First-principles data

| Crystal | Symmetry | System | Functional | Remark | Result | expt. |
|---|---|---|---|---|---|---|
| Ag₃In₄Sn | P3m1 | lead dopant on a tin site, 1 in 4 | r2SCAN+SOC | doubtful: it includes the strain energy of another functional's geometry | substitutional energy -0.1 eV | - |
| Zr2TiN | P63/mmc | - | PET-OMat-S (machine-learned potential) | - | atomic volume 17 Å³/atom | - |
| InGa₃N₃As(010) | Cm | 3.5 Å film | HISS | - | CBM depth below vacuum 2.9 eV | - |
| Cu₂InSn(001) | Pmmn | 14.3 Å film | LDA | doubtful: it includes the strain energy of another functional's geometry | surface energy 1.0 J/m² | - |
| InSb₂Se(010) | P1̄ | 13.9 Å film | LDA | - | calculated lowest direct bandgap 0.767 eV | - |
| Mg₅Rh₄Ga₂(001) | P1̄ | 14.9 Å film | v2-sregTM | - | electronic DOS in a window of about ±0.2 eV centered on the Fermi energy 0.360 states/eV per atom | - |
| La2Pd5PtSi | Cm | - | N12 | - | electronic DOS in a window of about ±0.4 eV centered on the Fermi energy 0.446 states/eV per atom | - |
| Cd₂Hg₂Mg₅ZnSe₁₀ | Pm | - | PET-OMAD-S (machine-learned potential) | - | G_H 13.82 GPa; E_Hill 37.85 GPa; highest Γ-point phonon frequency of the simulation cell 305.8 1/cm; ΔE_mix vs. R3m CdHgZn₃Se₅ and R3m CdHgMg₃Se₅ 3.443 meV per atom; Poisson's ratio (Voigt–Reuss–Hill average) 0.370; aggregate compressional wave velocity V_P 3.660 km/s | - |
| Zn₂OSe(110) | I4̄2d | 7.2 Å film | r2SCAN | - | VBM depth below vacuum 5.9 eV | - |
| Ta₂WVS₈ | P6̄m2 | bismuth dopant on a tantalum site, 1 in 6 | PBEsol | doubtful: it includes the strain energy of another functional's geometry | substitutional energy 5.6 eV | - |
| Nb3Al2C | P4132 | W substituting for Nb, 1 in 12 | PBEsol | - | calculated energy gap between occupied and unoccupied states 0.000 eV | - |
| CsPbBiCl₆ | P312 | neutral cesium self-interstitial, 27-atom cell | HSE06 | - | calculated max. energy gap near E_F 3.849 eV; calculated energy gap between occupied and unoccupied states 0.117 eV; total spin moment per cell 1 μ_B; largest on-site spin moment 0.114 μ_B | - |
| Sr₂Na₄Se₃S | Cm | - | SevenNet-0 (machine-learned potential) | - | atomic volume 28 Å³/atom | - |
| Mg₂Zr₄CN | P3̄m1 | neutral vacancy on the nitrogen sublattice, 32-atom cell, from the pure elements | PET-OMAD-S (machine-learned potential) | - | formation energy E_f 4.4 eV | - |
| In₃Al₃P₄Sb₂ | P1 | - | HSE06 | - | calculated max. energy gap near E_F 0.682 eV; calculated energy gap between occupied and unoccupied states 0.682 eV | - |
| α-V₂O₅ | - | - | r2SCAN+D3(BJ)-ATM | - | atomic volume 12 Å³/atom | volume = 12.65 Å³/atom (diffraction) |
| Mg₂Zn₆S₅Se₃ | P3m1 | - | mBEEF | - | calculated max. energy gap near E_F 2.356 eV; calculated energy gap between occupied and unoccupied states 2.356 eV | - |
| VIn₁₅ | Immm | close pair | PBEsol | doubtful: the reference from which the result counts may be unsound | defect pairing energy (negative when pairing is favourable) -0.382 eV | - |
| BaMg₂Ag₄Zn | R3̄m | - | r2SCAN+SOC | - | electronic DOS in a window of about ±0.2 eV centered on the Fermi energy 0.431 states/eV per atom | - |
| RbKZn₂P₂ | P3̄m1 | - | MACE-MPA-0+D3(BJ) (machine-learned potential) | - | atomic volume 25 Å³/atom | - |
| CaPd₂Zn₂ | I4/mmm | neutral vacancy on the palladium sublattice (4-fold site), 30-atom cell, from the pure elements | r2SCAN | - | formation energy E_f 1.6 eV | - |
| Ga₂AlNP₂ | I4̄m2 | mercury dopant on an aluminum site, 1 in 5 | r2SCAN | - | unit-cell parameter a 3.636 Å; unit-cell parameter c 15.64 Å; avg. dopant–NN distance (4 neighbors) 2.455 Å; change in average atomic volume 1.209 % | - |
| WRh(100) | Pmma | 13.2 Å film | rev-vdW-DF2 | - | work function Φ 5.1 eV | - |
| rhombohedral Sb₂Te₃ | R3̄m | yttrium dopant on an antimony site, 1 in 14 | CAM-B3LYP | - | calculated max. energy gap near E_F 2.698 eV; calculated energy gap between occupied and unoccupied states 2.698 eV | undoped Sb2Te3 (R-3m): band gap = 0.3 eV (300 K) |